DFT results

Calculations on AlMoTaTi (#99) with DFT-PBEsol yield a frequency of the lowest Γ-point optical mode (negative values denote imaginary frequencies) of 137.6 1/cm. With HSE06+D3(BJ), we obtain for a Te dopant on a Se site (site 6 of 7) in Pt$_2$SSe$_7$Ti$_2$ (#156) (on 1 of 21 sublattice sites) an energy of substitution of 0.67 eV. With DFT-r2SCAN, we obtain for CoMn$_2$ (#141) (remark: not the ground state; doubtful: it relaxed to a cell whose proportions differ from the given one's by over 8%) a density of electronic states g(E) within roughly 0.4 eV on either side of the Fermi level of 0.629 states/eV per atom, a spin polarization near the Fermi level of -49.09 %, an elastic stiffness c11 of 87.17 GPa, an elastic stiffness c12 of 114.2 GPa, an elastic stiffness c13 of 77.00 GPa and an elastic stiffness c33 of 154.2 GPa. Calculations on the HgSeTeZn(100) surface (#31) (4.3 Å thick layer) with r2SCAN+SOC yield an ionization potential of 5.60 eV. With r2SCAN+D3(BJ), we obtain for Ru substituting for In in thortveitite-type In2Ge2O7 (C2/m) (1 in 6) an energy of substitution of 3.48 eV. With DFT-r2SCAN, we obtain for orthorhombic barium orthosilicate a lattice constant a of 7.519 angstrom, a lattice parameter b of 5.804 angstrom and a lattice parameter c of 10.25 angstrom. Experiment gives it a = 7.507, b = 5.811, c = 10.22 Å (powder XRD, on the paper's own axes). Calculations on a neutral Sn-on-Si antisite in SnGe2SiSe8 (P-4) (48-atom cell) with DD-r2SCANH yield a calculated widest gap in the density of states around E$_F$ of 3.032 eV and a calculated E$_{gap}$ (HOMO-LUMO) of 3.032 eV. Calculations on Se substituting for S (site 1 of 2) in GaAlS3 (R32) (1 in 24) with AM05 (remark: doubtful: it includes the strain energy of another functional's geometry) yield an energy of substitution of 0.35 eV. With DFT-HSE06, we obtain for Sc4Sb3S (Cmmm) a mean atomic volume of 23.3 Å3/atom. With DFT-r2SCAN, we obtain for Nb2IrRh (P4/mmm) a formation energy per atom of -0.53 eV/atom. With DFT-PBEsol, we obtain for the (100) surface of Fe4CoPdNi2 (I4mm) (9.0 Å film) a mean nearest-neighbour distance of 2.437 angstrom, a film thickness t from the outermost nuclear positions of 7.356 angstrom and a shortest nearest-neighbor distance of 2.363 angstrom. Calculations on a neutral native Au interstitial in AuBa$_2$Ga$_4$Pt$_3$ (#115) (relative to the pure elements, supercell of 30 atoms) with r2SCAN+SOC (remark: doubtful: it includes the strain energy of another functional's geometry) yield an E$_{form}$ of 0.88 eV.